First-principles data

| Formula | Space group | Case | Theory | Remark | Result | measured |
|---|---|---|---|---|---|---|
| NiSnNb2O8 | No. 12 | - | PET-OMat-S (machine-learned potential) | - | bulk modulus B 72 GPa | - |
| cubic SrTaO3 | - | - | GGA-PBEsol | - | volume per atom 13.0 Å^3/atom | - |
| cubic PbZrO3 | Pm-3m | - | GGA-PBEsol | - | total energy with respect to the Amm2 structure 44.72 meV atom⁻¹ | - |
| CdI2 | - | sheet, +1.6% biaxial strain in its plane | HSE06 | - | calculated band gap 3.59 eV | - |
| VHfZrNbO8 | No. 82 | P = 6 GPa | HSEsol | - | calculated band gap 2.46 eV | - |
| TlBi2 | No. 191 | - | PBE+SOC | - | density of states within about 0.2 eV of the Fermi energy 0.493 states/eV per atom | - |
| NaInI4 (sodium tetraiodoindate) | - | 2D sheet | GGA-PBEsol | - | VBM depth below vacuum 6.26 eV | - |
| CuLi2F3 | Immm | at 4.5 GPa | GGA-PBEsol | - | conduction-band effective mass 0.71 m_0 | - |
| ordered MgSe0.75S0.25 | No. 221 | [001], [110] shear strain component = +1.2% | SevenNet-l3i5+D3(BJ) (machine-learned potential) | - | energy difference ΔE with respect to the unstrained lattice 0.356 meV atom⁻¹; τ 0.492 GPa | - |
| zinc-blende gallium antimonide | - | - | GGA-PBE | - | volume per atom 30.0 Å^3/atom | - |
| ordered BiGa0.5In0.5S3 | No. 187 | ε_[0001] = +1.5%, uniaxial | GGA-PBEsol | doubtful: the gap is so narrow that the bands may be inverted | hole effective mass mh* harmonically averaged over directions 0.655 m_0 | - |
| PtPdSe2S2 | No. 14 | +0.8% equibiaxial strain in (001) | LDA | - | hole effective mass mh* harmonically averaged over directions 0.678 m_0 | - |
| Hg4S3Te | I-42m | -1.2% biaxial strain in the (001) plane | Stillinger-Weber (force field) | - | energy difference ΔE with respect to the unstrained lattice 1.714 meV atom⁻¹; mean biaxial stress (tension positive) -0.848 GPa | - |
| ordered Ge0.5Sn2.5N4 | No. 6 | +3% equibiaxial strain in (001) | GGA-PBE | - | energy difference ΔE with respect to the unstrained lattice 12.96 meV atom⁻¹; mean biaxial stress (tension positive) 4.049 GPa | - |
| TiWO5 | No. 107 | cell parameters taken from SnWO5 | PW91 | - | calculated band gap 0.60 eV | - |
| VCr2O6 | No. 136 | - | PBE+U | - | volume per atom 10.2 Å^3/atom | - |
| hexagonal zinc telluride | No. 186 | - | HSE06@PBE | - | calculated band gap 1.94 eV | ZnTe (P63mc): band gap = 2.3 eV (nanostructure, micro-photoluminescence of single nanowires at room temperature) |
| Rb2CuVO4 | Cmc21 | - | PBE+U | - | magnetic moment per atom 0.00 Bohr magnetons per atom | - |
| PbSi3C2Ge2 | No. 25 | - | GGA-PBE | - | calculated band gap 0.00 eV | - |
| Lu2GaScS6 | No. 187 | - | LDA | - | volume per atom 21.7 Å^3/atom | - |
| Pd2Au3Ag | C2/m | +1% biaxial strain in the (001) plane, other dimensions held | SevenNet-l3i5 (machine-learned potential) | - | energy difference ΔE with respect to the unstrained lattice 2.953 meV atom⁻¹; mean biaxial stress (tension positive) 2.672 GPa | - |
| CdHgPCl | No. 25 | +2.4% equibiaxial strain in (010) | GGA-PBE | - | unit-cell parameter a 4.478 Å; b 4.630 Å; unit-cell edge length c 5.939 Å; ρ 5.118 g/cc; mean NN distance 2.546 Å; minimum first-shell coordination distance d_min of Hg 2.438 Å | - |
| zinc-blende tin carbide | - | - | r²SCAN0 | - | calculated band gap 2.45 eV | - |
| ordered In0.75Ga0.25P | No. 215 | - | GGA-PBEsol | without LO-TO splitting | ω_max(Γ) 327 cm^-1 | - |